Q: What does r2SCAN give for corundum-type Mg4O9Ta2 (0001)?
A: The H2O adsorption energy (ΔE_ads) at a cationic metal or metalloid center is -1.00 eV, the CO adsorption energy (ΔE_ads) at a cationic metal or metalloid center is -0.39 eV and the adsorption energy difference (CO minus H2O) at a metal or metalloid cation site is 0.62 eV.

Q: What does r2SCAN+D3 give for monoclinic HgMg2Te3 (010) (Cc)?
A: The semi-local DFT ionization potential (IP) is 5.86 eV and the semilocal electron affinity χ = E_vac − EC is 4.10 eV.

Q: What does PBEsol give for Cu3Au-type Pt3Sc?
A: The enthalpy of formation is -1.07 eV/atom.
Measurements on Pt3Sc (Pm-3m) find a formation enthalpy of -380 kJ/mol.

Q: What does r2SCAN+rVV10 give for cubic CdMg3Te4 (P-43m)?
A: The ρ is 4.29 g/cm3, the decomposition energy (negative if stable) is 2 meV atom⁻¹ and the cohesive energy is 3.00 eV/atom.